Calculated properties

[r2SCAN] CoCs2P2 (space group Cmcm): atomic volume = 30.2 Å3/atom
[r2SCAN+U] MnLiAsO4 (space group Pnma): atomic volume = 11.6 Å3/atom
[r2SCAN] Fe2OsC6N6 (space group P-31m): atomic volume = 13.7 Å3/atom
[r2SCAN] AlBaRbF6 (space group P6_3mc): atomic volume = 14.7 Å3/atom
[r2SCAN] InZn4Pt6Na (space group I4/mmm): atomic volume = 15.0 Å3/atom
[r2SCAN+rVV10] TlLuPo2 (space group P6_3/mmc): atomic volume = 35.3 Å3/atom
[PBE] Cs2CdCl4 (space group C2/m): atomic volume = 40.2 Å3/atom [lab value: Cs2CdCl4 (I4/mmm): volume 33.36 Å³/atom (diffraction)]
[HSE06] ordered Rb0.5K0.5MgF3 (space group Fm-3m): atomic volume = 13.2 Å3/atom